DFT results

We ran AM05 on orthorhombic LaGaO$_3$ and found that its calculated band gap is 3.72 eV. When it is measured, the band gap is 4.4 eV (orthorhombic perovskite).

We ran r2SCANh on double perovskite Sr2AlTaO6 (space group Fm-3m) and found that its calculated widest gap near the Fermi level is 4.950 eV and its calculated gap between filled and empty levels is 4.950 eV.

When the point defect $\mathrm{P_{C}}$ (next to 1 Nb and 3 Ta) in C4 Nb1 Si1 Ta2 (space group P3m1) (substitution level 1/16) is calculated with PET-MAD-S 1.6 (machine-learned potential), the substitution energy is 1.20 eV.

We ran r2SCAN+D3(BJ) on the point defect $\mathrm{Vac_{H}}^{0}$ (site 2 of 2) in H3 Li1 O2 (space group C2/m) (48-atom supercell) and found that its net spin moment of the cell is 1 μB.

When the point defect $\mathrm{Vac_{Sc}}^{0}$ in Ag4 Hf1 Sc1 (space group P4/mmm) (24 atoms per supercell, pure elements as reference) is calculated with DFT (LDA) (remark: doubtful: it includes the strain energy of another functional's geometry), the defect formation energy is 3.22 eV.

When Au2 Nb1 (space group P6/mmm) is calculated with r2SCAN+SOC, the energy of formation is -0.22 eV per atom.

When the point defect $\mathrm{C_{i}}^{0}$ in Ag1 In4 (space group I4/mmm) (Ag-rich environment, 25 atoms per supercell) is calculated with DFT-r2SCAN, the defect formation energy is 2.94 eV.

We ran N12-SX on a (10-10) film of AlSiO3 (about 8 Å thick (on the ordered crystal's own axes), with Te for the outermost O) and found that its ionization potential is 3.74 eV.

We ran PET-OMat-S (machine-learned potential) on the point defect $\mathrm{Vac_{Pd}}^{0}$ in Cu1 Ni2 Pd1 Sc4 (space group R-3m) (32 atoms per supercell, pure elements as reference) and found that its defect formation energy is 2.05 eV.

We ran MS1 on a neutral Mn-on-Mo antisite in Mo2CrMn3 (space group R-3m) (24-atom cell) (remark: doubtful) and found that its density of states within about 0.4 eV of the Fermi level is 1.011 states/eV per atom, its spin polarisation near the Fermi level is -6.63 %, its net spin moment of the cell is 8.829 μB and its largest spin moment on one atom is 3.301 μB.

We ran DFT-r2SCAN on the (11-20) surface of Mg1 O3 Zn2 (space group P-3m1) (d$_{slab}$ = 6.0 Å) and found that its calculated band gap is 1.15 eV. As measured, Mg1 O3 Zn2 (alloy, P63mc) has a band gap of 3.99 eV (film, optical transmission).

When the (110) surface of K2 Se5 (space group C2/m) (d$_{slab}$ = 12.3 Å) is calculated with DFT (LDA), the ionization potential is 3.67 eV.

When the (110) surface of Al1 Cu4 Sc5 (space group P4/mmm) (d$_{slab}$ = 9.1 Å) is calculated with DFT-HSE06, the density of states within about 0.2 eV of the Fermi level is 0.645 states/eV per atom.

We ran HSE12s on the point defect $\mathrm{P_{N}}$ in La1 N1 Ni1 (space group P4$_2$/mmc) (substitution level 1/8) and found that its density of states within about 0.4 eV of the Fermi level is 0.126 states/eV per atom.

We ran rev-vdW-DF2 on a nanosheet of Cl2 Pt1 Te1 (space group P-1) (1-layer-thick film) and found that its ionization potential is 6.96 eV.

When Mn1 S6 Ti2 (space group C2/m) is calculated with DFT (LDA), the density of states within about 0.4 eV of the Fermi level is 0.320 states/eV per atom, the spin polarisation near the Fermi level is -21.45 % and the largest spin moment on one atom is 2.655 μB.

We ran DFT-PBEsol on the point defect $\mathrm{Pt_{Ag}}$ (13-fold site) in Ag4 Ba1 Mg2 Zn1 (space group R-3m) (substitution level 1/16) and found that its density of states within about 0.4 eV of the Fermi level is 0.424 states/eV per atom.

We ran OFR2 on the point defect $\mathrm{Pd_{i}}^{0}$ in Ca2 Pd9 Zr1 (space group P4/mmm) (24-atom supercell) and found that its density of states within about 0.4 eV of the Fermi level is 0.637 states/eV per atom.

When the (110) surface of Zr4MnRh3 (space group P4/mmm) (6.8 Å film) is calculated with DFT-r2SCAN, the work function is 3.87 eV.

When the point defect $\mathrm{Sb_{Al}}$ in fluorite-type PtAl$_2$ (substitution level 1/16) is calculated with DFT-HSE06, the substitution energy is 0.82 eV.

We ran TM on the point defect $\mathrm{Vac_{Hf}}^{0}$ in Bi2 Hf1 Mg1 Ni2 (space group Fdd2) (24 atoms per supercell, pure elements as reference) (remark: doubtful: it includes the strain energy of another functional's geometry) and found that its defect formation energy is 2.48 eV.

We ran DFT-r2SCAN on the point defect $\mathrm{Tl_{Cd}}$ (next to 4 Se) in Cd2 Mg2 Se3 Te1 (space group Cm) (substitution level 1/8) and found that its net spin moment of the cell is 1 μB and its largest spin moment on one atom is 0.191 μB.

We ran DFT (LDA) on Cd2 Mg3 Se9 Zn4 (space group Cm) (remark: doubtful: it includes the strain energy of another functional's geometry) and found that its energy of formation is -0.81 eV per atom.

We ran PET-OMat-S (machine-learned potential) on SrAgAl2Si (space group Imm2) and found that its energy of formation is -0.31 eV per atom.